C4H17B11 (P21/m): calculated and measured properties

### Volume
| source | value | notes |
|---|---|---|
| r²SCAN+rVV10 | 8.53 Å³/atom | calculated |
| measured | 9.33 Å³/atom | 293 K, diffraction |